| Compound | Space group | Method | Formation energy from the elements [eV per atom] | experimental value |
|---|---|---|---|---|
| orthorhombic lanthanum ruthenium boride La2Ru5B4 | Fmmm, #69 | r2SCAN | -0.49 | - |
| Nb4Co5Bi5 | I-4 | r2SCAN | -0.01 | - |
| tetragonal intermetallic Sc3Zr2Ag | P4/mmm, #123 | r2SCAN | -0.06 | - |
| C12H12BN8O4PbRe | P-1 | r²SCAN+rVV10 | -0.33 | - |
| tetragonal intermetallic ZrNbMn2 | P4/mmm, #123 | r2SCAN | 0.00 | - |
| Cu2HgI5 | P1 | r²SCAN+U+rVV10 | -0.23 | - |
| tetragonal intermetallic HoGa6 | P4/nbm, #125 | r2SCAN | -0.34 | - |
| orthorhombic lanthanum palladium germanide La2Pd3Ge5 | Ibam, #72 | r2SCAN | -0.82 | - |
| monoclinic intermetallic YPd2Au6 | C2/m, #12 | r2SCAN | -0.40 | - |
| tetragonal radium copper oxide RaCu2O2 | I4_1/amd, #141 | r2SCAN | -1.42 | - |
| tetragonal intermetallic MgAu2Zn | P4/mmm, #123 | r2SCAN | -0.41 | - |
| monoclinic Y6Ge2Te3Se | C2/m, #12 | r²SCAN+rVV10 | -1.60 | - |
| monoclinic barium chromium nitride BaCrN3 | P2_1/m, #11 | r2SCAN | -0.76 | - |
| monoclinic TlEuC2O6 | C2/c, #15 | r2SCAN | -1.91 | - |
| tetragonal intermetallic Ta2MnNi9 | P4/mmm, #123 | r2SCAN | -0.27 | - |
| monoclinic Ga2Na2SeS2 | C2/m, #12 | r2SCAN | -1.07 | - |
| La18Ni12O41 | Cm | r²SCAN+U | -2.82 | - |
| rhombohedral NpTeO6 | R-3, #148 | r2SCAN | -1.94 | - |
| tetragonal potassium manganese bromide K2MnBr5 | I4mm, #107 | r²SCAN+U+rVV10 | -1.42 | - |
| tetragonal yttrium gold aluminum silicide Y2Au4AlSi3 | P-4m2, #115 | r2SCAN | -0.66 | - |
| orthorhombic intermetallic LaPt2Au3 | Imm2, #44 | r2SCAN | -0.71 | - |
| monoclinic iron platinum iodide Fe2PtI8 | C2/m, #12 | r²SCAN+U+rVV10 | -0.18 | - |
| monoclinic cesium barium copper fluoride Cs2BaCu3F12 | C2/m, #12 | r2SCAN | -2.51 | - |
| tetragonal intermetallic PtAuAl2 | P4mm, #99 | r2SCAN | -0.71 | - |
| tetragonal AmBi2O4At | P4/mmm, #123 | r2SCAN | -1.85 | - |
| monoclinic silver gold fluoride AgAuF5 | C2/c, #15 | r²SCAN+rVV10 | -1.24 | - |
| MgCrO(PO4) | C2/c | r²SCAN+U | -2.61 | - |
| cubic La4O3N | Pm-3m, #221 | r2SCAN | -2.71 | - |
| orthorhombic lead cadmium uranium oxide Pb2CdUO8 | Cmmm, #65 | r2SCAN | -1.77 | - |
| triclinic C10H7Br5O | P-1, #2 | r²SCAN+rVV10 | -0.05 | - |
| B2 CoZr | Pm-3m, #221 | r2SCAN | -0.32 | formation enthalpy = -71.6 kJ/mol (298 K, direct synthesis calorimetry) |
| monoclinic rubidium potassium silver bromide Rb3K2AgBr6 | C2/m, #12 | r²SCAN+rVV10 | -1.69 | - |